Simulation summary

- NiMgO$_{2}$ (R$\bar{3}$m), -2.4% biaxial strain parallel to (0001): MACE-MPA-0 (machine-learned potential) energy relative to the unstrained cell 13.33 meV/atom, mean in-plane stress, positive in tension -9.368 GPa
- MoTi$_{2}$Hf$_{2}$N$_{5}$ (I4mm): GGA-PBEsol formation energy -1.6 eV/atom
- Sn$_{2}$Ni$_{3}$Ag$_{2}$ (C2/m), ε_[010] = -0.75%, uniaxial: PET-OMat-S (machine-learned potential) energy relative to the unstrained cell 0.205 meV/atom, uniaxial stress, positive in tension -0.488 GPa
- Mg$_{2}$SrP$_{2}$ (P$\bar{3}$m1), lattice fixed to that of SrMg$_{2}$As$_{2}$: GW (G0W0@PBE) theoretical smallest direct gap 2.515 eV
- ordered HfS$_{1.75}$Se$_{0.25}$ (P3m1), -2.25% biaxial strain parallel to (0001): LDA mean electron effective mass 0.39 m_e
- silver orthophosphate (C2/c), (010)-plane biaxial strain: +2%, cell clamped out of plane: PET-OMat-S (machine-learned potential) energy relative to the unstrained cell 4.354 meV/atom, mean in-plane stress, positive in tension 2.283 GPa
- δ-molybdenum mononitride (P6$_{3}$mc), ε_[0001] = +2.4%, uniaxial: GGA-PBEsol lattice constant a 5.642 Å, lattice constant c 5.765 Å, density 9.189 g/cm³, mean distance to the nearest neighbour 2.144 Å, shortest distance from N to its first shell of neighbours 2.127 Å, longest distance from N to its first shell of neighbours 2.226 Å; vs lab value: unstrained MoN (hexagonal): density 9.18 g/cm³ (theoretical (full) density); unstrained MoN (hexagonal, N superlattice, P63mc): a = 5.725, c = 5.608 Å
- GaInO$_{3}$ (R32), -2.4% biaxial strain parallel to (0001): HSE06@PBE theoretical band gap 3.1 eV; vs lab value: unstrained GaInO3 (β-Ga2O3 type, C2/m): band gap 3.3 eV (approximate)
- TiLaNO$_{2}$ (Pmma): B3LYP theoretical smallest direct gap 2.207 eV
- Si (Ia-3), +2% biaxial strain in the (001) plane: RPBE lowest optical phonon at the zone centre (negative if imaginary) 158.1 cm⁻¹
- HfTiC2 (Cm): r²SCAN density 9.137 g/cm³, mean distance to the nearest neighbour 2.209 Å, lattice constant a 10.04 Å, lattice constant b 4.507 Å, lattice constant c 6.358 Å, β of the conventional cell 108.4 °
- Nb$_{5}$HfN$_{6}$ (R32): PET-MAD-S 1.6 (machine-learned potential) bulk modulus 233 GPa
- SrZrO2Se (P4/mmm): GGA-PBEsol shear modulus (Hill average) 61.89 GPa, Young's modulus (Hill average) 156.1 GPa, elastic constant C11 285.9 GPa, elastic constant C12 98.53 GPa, elastic constant C13 27.21 GPa
- ordered Ge$_{0.25}$Si$_{0.75}$ (C2/m), ε_[100] = +1.5%, uniaxial: GGA-PBE lattice constant a 13.19 Å, lattice constant b 3.914 Å, lattice constant c 6.767 Å, density 3.032 g/cm³, mean distance to the nearest neighbour 2.393 Å, shortest distance from Ge to its first shell of neighbours 2.418 Å
- Sr2VAl3O8 (P21): PBE+U volume 15 Å³/atom
- TiSc$_{2}$BaO$_{6}$ (R32): rigid-ion Morse (force field) volume 13 Å³/atom
- TlPdYO$_{4}$ (I4mm): r²SCAN (remark: doubtful: the gap is so narrow that the bands may be crossed or inverted) theoretical band gap 0.1 eV
- WZrGe$_{2}$Si$_{2}$ (C2), lattice fixed to that of TiWGe$_{2}$Si$_{2}$: GGA-PBE density of states within about 0.2 eV of the Fermi level 0.305 states/eV per atom
- RbAlSiO4 (P63), -1.5% uniaxial strain along [11-20]: GGA-PBE energy relative to the unstrained cell 1.158 meV/atom, uniaxial stress, positive in tension -1.362 GPa
- ZrSiO4 (Cmmm): GGA-PBEsol elastic Debye temperature 774.0 K; vs lab value: ZrSiO4 (I41/amd): Debye temperature 718 K (single crystal, from elastic constants, mean sound speed from measured single-crystal elastic constants)
- ordered Sn$_{0.25}$Ge$_{0.375}$Si$_{0.375}$ (P3m1): SevenNet-l3i5 (machine-learned potential) volume 25 Å³/atom
- Ni2STe (R3m), -3.6% biaxial strain in the (0001) plane: r²SCAN+rVV10 theoretical band gap 0.0 eV
- MgZnSe2 (P3m1): PBEsol+U mean electron effective mass 0.13 m_e
- zinc-blende mercuric sulfide: r²SCAN+D3(BJ) volume 26 Å³/atom; vs lab value: volume 25.05 Å³/atom (diffraction)